Calculated properties

- TaW6 [C2/m]: DFT (LDA) density of electronic states g(E) within roughly 0.2 eV on either side of the Fermi level 0.396 states/eV per atom
- TiGePTe2 [R3m], two-dimensional structure, layer number N = 1: PBE+D3(BJ) density of electronic states g(E) within roughly 0.2 eV on either side of the Fermi level 0.449 states/eV per atom
- half-Heusler MnCoSb, (110) face, 8.2 Å thick film: DFT-PBE density of electronic states g(E) within roughly 0.2 eV on either side of the Fermi level 0.942 states/eV per atom, degree of spin polarisation around E_F 53.94 %, largest atomic spin magnetic moment 3.356 Bohr magnetons
- Cu3Au-type MnPt3, (111) face, 4.5 Å thick film: DFT-PBE (remark: doubtful) density of electronic states g(E) within roughly 0.2 eV on either side of the Fermi level 1.089 states/eV per atom
- L10 CoPt [P4/mmm]: DFT (LDA) density of electronic states g(E) within roughly 0.2 eV on either side of the Fermi level 1.197 states/eV per atom, average band velocity magnitude at E_F 3.698 10⁵ m/s, degree of spin polarisation around E_F -65.06 %, largest atomic spin magnetic moment 1.927 Bohr magnetons [experiment: ordered moment 1.7 μB (for Co, on a powder)]
- W4Ag [I4/mmm], (110) face, 6.8 Å thick film: DFT-PBEsol density of electronic states g(E) within roughly 0.2 eV on either side of the Fermi level 0.986 states/eV per atom
- WIrO4 [Cmmm]: DFT-r2SCAN density of electronic states g(E) within roughly 0.2 eV on either side of the Fermi level 0.231 states/eV per atom
- δ-titanium nitride, (001) face, 10.5 Å thick film: DFT-r2SCAN density of electronic states g(E) within roughly 0.2 eV on either side of the Fermi level 0.417 states/eV per atom
- MgPdO2 [R-3m], (10-10) face, 3.5 Å thick film: DFT-r2SCAN density of electronic states g(E) within roughly 0.2 eV on either side of the Fermi level 0.726 states/eV per atom
- Ni [Fm-3m], (110) surface, 13.5 Å film: DFT-PBEsol density of electronic states g(E) within roughly 0.2 eV on either side of the Fermi level 1.728 states/eV per atom, degree of spin polarisation around E_F -79.83 %, largest atomic spin magnetic moment 0.776 Bohr magnetons
- TiWGe2Si2 [F222], (110) face, 4.1 Å thick film: DFT-PBEsol density of electronic states g(E) within roughly 0.2 eV on either side of the Fermi level 0.560 states/eV per atom
- RuPd2NiGe2 [P-4m2], (001) face, 6.5 Å thick film: DFT-PBEsol density of electronic states g(E) within roughly 0.2 eV on either side of the Fermi level 1.205 states/eV per atom